Simulation summary

DFT (r2SCAN) run on K5Ti3ON5 (C2) finished: atomic volume = 19.2 Å^3/atom
spin-polarised G₀W₀@r²SCAN (with PBEsol+U's spin-orbit coupling added) run on Al₂VO₄ (P4₁22), start: r²SCAN finished: r2SCAN+G0W0 band gap with SOC = 3.13 eV, energy separation between spin-up and spin-down conduction band minima from single-shot GW on r2SCAN with SOC = 0.00 eV, E(lowest empty d) − E_CBM (G₀W₀/r²SCAN + SOC) = 1.20 eV
DFT (PBEsol) run on zeta-Nb₂O₅ finished: E_form = -2.70 eV/atom [observed: Nb2O5 (phase not stated): formation enthalpy -455.2 kcal/mol, or -2.82 eV/atom (298 K, combustion calorimetry)]
DFT (r2SCAN) run on CoPd2 (I4/mmm) finished: maximum on-site magnetic moment = 2.25 μB, J_s = 0.77 T, absolute spin polarisation at the Fermi level = 61 %, E(lowest non-FM order) − E(FM) = 51 meV per magnetic atom
DFT (r2SCAN) run on ordered Mg₀.₅Cd₀.₅Te₀.₅S₀.₅ (I4/mmm) finished: magnetization M = 0.00 μB/atom
DFT (r2SCAN) run on SnIrBr₅ (P2₁/c), spin polarisation off finished: calculated E_g = 1.88 eV
DFT (r2SCAN) run on CeNbO4 (C2/c) finished: atomic volume = 13.6 Å^3/atom [observed: volume 13.54 Å³/atom (100 K, diffraction)]
r²SCAN+rVV10 run on Cs₂ScZr₅N₈ (P-3m1) finished: B_0 = 153 GPa
DFT (r2SCAN) run on CsSc₈ThGe₂N₆ (Pmmn) finished: E_form = -1.58 eV/atom
DFT (r2SCAN) run on PtAg2 (Cmcm), (001) surface, slab: large finished: oxygen adsorption energy calculated with the r²SCAN functional = 1.25 eV, DFT-r2SCAN OH adsorption energy = 0.58 eV, ΔE(O*) − ΔE(OH*) computed with r2SCAN = 0.67 eV
DFT (r2SCAN) run on W₂O₃(BO₃)₂ (R-3c) finished: atomic volume = 12.0 Å^3/atom
DFT (r2SCAN) run on Co₅Al₃ (010) surface (Cmmm) finished: surface energy γ = 2.30 J/m²